Simulation summary

| Compound | Symmetry | System | Theory | Volume [Å³/atom] | lab value |
|---|---|---|---|---|---|
| Y5O7 | C2/m, No. 12 | +1.5% uniaxial strain along [010] | DFT (PBEsol) | 13 | - |
| Fe2Hf | Fd-3m, No. 227 | - | PET-OMat-S (machine-learned potential) | 14 | - |
| PbGeSeO6 | P312, No. 149 | - | MACE-MPA-0 (machine-learned potential) | 13 | - |
| SrO2 | I4/mmm | at 12 GPa | DFT (r2SCAN) | 13 | SrO2 (I4/mmm) at ambient pressure: volume 13.76 Å³/atom (diffraction) |
| Al5Mo | R32, No. 155 | - | TM | 15 | Al5Mo (R-3c): volume 15.47 Å³/atom (diffraction) |
| RuTa7 | I4/mmm, No. 139 | - | r2SCAN+SOC | 17 | - |
| Fe4IrMnSi2 | P-4m2 | - | DFT (LDA) | 11 | - |
| Mo | - | -2.4% uniaxial strain along [001] | spline MEAM (force field) | 16 | unstrained Mo (Im-3m): volume 15.58 Å³/atom (diffraction) |